Calculated properties

Task: estimate the r2SCAN meta-GGA result for RbK2GdV2O8 (P-3m1).
Answer: slope of E_g versus pressure 6.7 meV/GPa, calculated V(dE_g/dV) -0.32 eV, calculated volume deformation potential of the minimum direct band gap 0.09 eV, volume dependence of the magnetic moment, ∂ln m/∂ln V 0.01 and bulk modulus (K) 47.8 GPa

Q: What does r2SCAN+rVV10 give for C22H44N2O4 (P-1, no. 2)?
A: The slope of E_g versus pressure is 228 meV/GPa, the calculated V(dE_g/dV) is -2.75 eV, the calculated volume deformation potential of the minimum direct band gap is -2.75 eV and the bulk modulus (K) is 12.1 GPa.

Q: What does r2SCAN+U give for Ba2MoF8 (C2/m)?
A: The slope of E_g versus pressure is -4.5 meV/GPa, the calculated V(dE_g/dV) is 0.22 eV, the calculated volume deformation potential of the minimum direct band gap is -0.08 eV, the volume dependence of the magnetic moment, ∂ln m/∂ln V is 0.02 and the bulk modulus (K) is 49.2 GPa.

Task: estimate the r2SCAN+U result for Sm2NiMnO6 (samarium nickel manganese oxide) (P21/c, no. 14) (remark: 4f levels left out; 4f moments left out).
Answer: slope of E_g versus pressure 9.4 meV/GPa, calculated V(dE_g/dV) -1.74 eV, volume dependence of the magnetic moment, ∂ln m/∂ln V 0.24 and bulk modulus (K) 185 GPa

Q: What does r2SCAN+rVV10 give for C18H10Cl2N2O2 (P-1, no. 2)?
A: The slope of E_g versus pressure is -48.5 meV/GPa, the calculated V(dE_g/dV) is 0.77 eV, the calculated volume deformation potential of the minimum direct band gap is 0.93 eV and the bulk modulus (K) is 15.8 GPa.

Q: What does r2SCAN+rVV10 give for CuPSe3 (C2/m, no. 12)?
A: The slope of E_g versus pressure is -85.9 meV/GPa, the calculated V(dE_g/dV) is 1.88 eV, the calculated volume deformation potential of the minimum direct band gap is 1.79 eV, the volume dependence of the magnetic moment, ∂ln m/∂ln V is 0.77 and the bulk modulus (K) is 21.8 GPa.

Task: estimate the r2SCAN+U result for Mg4W2O9 (magnesium tungsten oxide) (C2/c, no. 15).
Answer: slope of E_g versus pressure -3.8 meV/GPa, calculated V(dE_g/dV) 0.59 eV, calculated volume deformation potential of the minimum direct band gap 0.62 eV, volume dependence of the magnetic moment, ∂ln m/∂ln V 0.16 and bulk modulus (K) 157 GPa

Task: estimate the r2SCAN meta-GGA result for BiAlV2O8 (bismuth aluminum vanadium oxide) (P-3m1, no. 164).
Answer: slope of E_g versus pressure 10.6 meV/GPa, calculated V(dE_g/dV) -1.25 eV, calculated volume deformation potential of the minimum direct band gap -3.28 eV and bulk modulus (K) 118 GPa

Task: estimate the r2SCAN meta-GGA result for BaTa6O16 (barium tantalum oxide) (Amm2, no. 38).
Answer: slope of E_g versus pressure 12.4 meV/GPa, calculated V(dE_g/dV) -2.56 eV, calculated volume deformation potential of the minimum direct band gap -3.62 eV and bulk modulus (K) 206 GPa

Task: estimate the r2SCAN meta-GGA result for ZnGa2Se2S2 (P1, no. 1).
Answer: slope of E_g versus pressure 80.7 meV/GPa, calculated V(dE_g/dV) -3.82 eV, calculated volume deformation potential of the minimum direct band gap -3.82 eV and bulk modulus (K) 47.4 GPa

Task: estimate the r2SCAN meta-GGA result for Sr2YVO6 (strontium yttrium vanadium oxide) (C2/m, no. 12).
Answer: slope of E_g versus pressure 15.1 meV/GPa, calculated V(dE_g/dV) -2.31 eV, calculated volume deformation potential of the minimum direct band gap -2.31 eV and bulk modulus (K) 153 GPa

Q: What does r2SCAN+U give for MnTaVO6 (manganese tantalum vanadium oxide) (P-31c, no. 163)?
A: The slope of E_g versus pressure is -40.8 meV/GPa, the calculated V(dE_g/dV) is 4.92 eV, the calculated volume deformation potential of the minimum direct band gap is 4.98 eV, the volume dependence of the magnetic moment, ∂ln m/∂ln V is 0.18 and the bulk modulus (K) is 121 GPa.

Task: estimate the r2SCAN+U result for MnInCr2O6 (manganese indium chromium oxide) (P1, no. 1).
Answer: slope of E_g versus pressure 1.2 meV/GPa, calculated V(dE_g/dV) -0.24 eV, calculated volume deformation potential of the minimum direct band gap -0.18 eV, volume dependence of the magnetic moment, ∂ln m/∂ln V 0.26 and bulk modulus (K) 200 GPa

Task: estimate the r2SCAN meta-GGA result for Nb2Ni3Se8 (niobium nickel selenide) (Pbam, no. 55).
Answer: slope of E_g versus pressure -68.2 meV/GPa, calculated V(dE_g/dV) 1.84 eV, calculated volume deformation potential of the minimum direct band gap 0.64 eV and bulk modulus (K) 26.9 GPa

Task: estimate the r2SCAN+U+rVV10 result for CrOBr (Pmmn).
Answer: slope of E_g versus pressure -20.4 meV/GPa, calculated V(dE_g/dV) 0.69 eV, calculated volume deformation potential of the minimum direct band gap 0.06 eV, volume dependence of the magnetic moment, ∂ln m/∂ln V 0.06 and bulk modulus (K) 33.7 GPa

Q: What does r2SCAN meta-GGA give for KVP2S7 (C2, no. 5)?
A: The slope of E_g versus pressure is -30.1 meV/GPa, the calculated V(dE_g/dV) is 0.52 eV, the calculated volume deformation potential of the minimum direct band gap is 0.55 eV, the volume dependence of the magnetic moment, ∂ln m/∂ln V is 0.13 and the bulk modulus (K) is 17.3 GPa.

Q: What does r2SCAN meta-GGA give for Sn2(PO4)Cl (Ama2, no. 40)?
A: The slope of E_g versus pressure is -30.5 meV/GPa, the calculated V(dE_g/dV) is 0.95 eV, the calculated volume deformation potential of the minimum direct band gap is 0.10 eV and the bulk modulus (K) is 31.1 GPa.

Q: What does r2SCAN+U+rVV10 give for Mg2MnBr6 (P-31m)?
A: The slope of E_g versus pressure is -49.9 meV/GPa, the calculated V(dE_g/dV) is 0.94 eV, the calculated volume deformation potential of the minimum direct band gap is 0.92 eV, the volume dependence of the magnetic moment, ∂ln m/∂ln V is 0.01 and the bulk modulus (K) is 18.8 GPa.

Q: What does r2SCAN+U give for NiScF5 (nickel scandium fluoride) (C2/c, no. 15)?
A: The slope of E_g versus pressure is 2.9 meV/GPa, the calculated V(dE_g/dV) is -0.31 eV, the calculated volume deformation potential of the minimum direct band gap is -0.64 eV, the volume dependence of the magnetic moment, ∂ln m/∂ln V is 0.01 and the bulk modulus (K) is 108 GPa.

Q: What does r2SCAN meta-GGA give for BiTiTeO6 (P-31c, no. 163)?
A: The slope of E_g versus pressure is 0.7 meV/GPa, the calculated V(dE_g/dV) is -0.10 eV, the calculated volume deformation potential of the minimum direct band gap is 0.03 eV, the volume dependence of the magnetic moment, ∂ln m/∂ln V is 0.04 and the bulk modulus (K) is 132 GPa.

Task: estimate the r2SCAN+rVV10 result for SrMnGe (strontium manganese germanide) (P4/nmm, no. 129).
Answer: slope of E_g versus pressure -40.8 meV/GPa, calculated V(dE_g/dV) 1.98 eV, calculated volume deformation potential of the minimum direct band gap 1.89 eV, volume dependence of the magnetic moment, ∂ln m/∂ln V 0.25 and bulk modulus (K) 48.5 GPa

Q: What does r2SCAN meta-GGA give for MgAl2B28 (magnesium aluminum boride) (Cm, no. 8)?
A: The slope of E_g versus pressure is -6.4 meV/GPa, the calculated V(dE_g/dV) is 1.20 eV, the calculated volume deformation potential of the minimum direct band gap is 1.56 eV and the bulk modulus (K) is 187 GPa.

Task: estimate the r2SCAN+rVV10 result for Ca2PI (R-3m, no. 166).
Answer: slope of E_g versus pressure -74.7 meV/GPa, calculated V(dE_g/dV) 2.83 eV, calculated volume deformation potential of the minimum direct band gap 2.47 eV and bulk modulus (K) 37.9 GPa

Task: estimate the r2SCAN+rVV10 result for TlHoS2 (R-3m) (remark: 4f levels left out).
Answer: slope of E_g versus pressure -14.1 meV/GPa, calculated V(dE_g/dV) 0.76 eV and bulk modulus (K) 54.1 GPa

Q: What does r2SCAN+rVV10 give for C9H7BrN2O4 (P21, no. 4)?
A: The slope of E_g versus pressure is -157 meV/GPa, the calculated V(dE_g/dV) is 1.92 eV, the calculated volume deformation potential of the minimum direct band gap is 1.88 eV and the bulk modulus (K) is 12.2 GPa.

Q: What does r2SCAN meta-GGA give for CaCrO4 (Cmcm)?
A: The slope of E_g versus pressure is 9.5 meV/GPa, the calculated V(dE_g/dV) is -0.39 eV, the calculated volume deformation potential of the minimum direct band gap is -0.61 eV and the bulk modulus (K) is 40.5 GPa.
In the lab, CaCrO4 (I41/amd) shows a bulk modulus of 103.7 GPa.

Task: estimate the r2SCAN meta-GGA result for Ba2ZnSe2F2 (P-4m2, no. 115).
Answer: slope of E_g versus pressure 39.8 meV/GPa, calculated V(dE_g/dV) -2.07 eV, calculated volume deformation potential of the minimum direct band gap -2.07 eV and bulk modulus (K) 52.0 GPa

Q: What does r2SCAN meta-GGA give for RbB3O5 (P212121, no. 19)?
A: The slope of E_g versus pressure is 250 meV/GPa, the calculated V(dE_g/dV) is -6.04 eV, the calculated volume deformation potential of the minimum direct band gap is -5.71 eV and the bulk modulus (K) is 24.2 GPa.

Q: What does r2SCAN+U give for double perovskite La2NiRuO6?
A: The slope of E_g versus pressure is -8.1 meV/GPa, the calculated V(dE_g/dV) is 1.33 eV, the calculated volume deformation potential of the minimum direct band gap is 0.04 eV, the volume dependence of the magnetic moment, ∂ln m/∂ln V is 0.28 and the bulk modulus (K) is 164 GPa.

Q: What does r2SCAN meta-GGA give for monazite-type BiPO4?
A: The slope of E_g versus pressure is 25.4 meV/GPa, the calculated V(dE_g/dV) is -2.68 eV and the bulk modulus (K) is 105 GPa.
Experimentally, it has a bulk modulus of 101 GPa (monazite-type monoclinic (phase II), 300 K, high-pressure powder XRD).

Task: estimate the r2SCAN+rVV10 result for C12H12N10O10S2Zn (P-1, no. 2).
Answer: slope of E_g versus pressure 23.3 meV/GPa, calculated V(dE_g/dV) -0.38 eV, calculated volume deformation potential of the minimum direct band gap -0.47 eV and bulk modulus (K) 16.2 GPa

Task: estimate the r2SCAN+U result for Ni2HfGeO6 (R3, no. 146).
Answer: slope of E_g versus pressure 5.5 meV/GPa, calculated V(dE_g/dV) -1.19 eV, calculated volume deformation potential of the minimum direct band gap -1.10 eV, volume dependence of the magnetic moment, ∂ln m/∂ln V 0.09 and bulk modulus (K) 216 GPa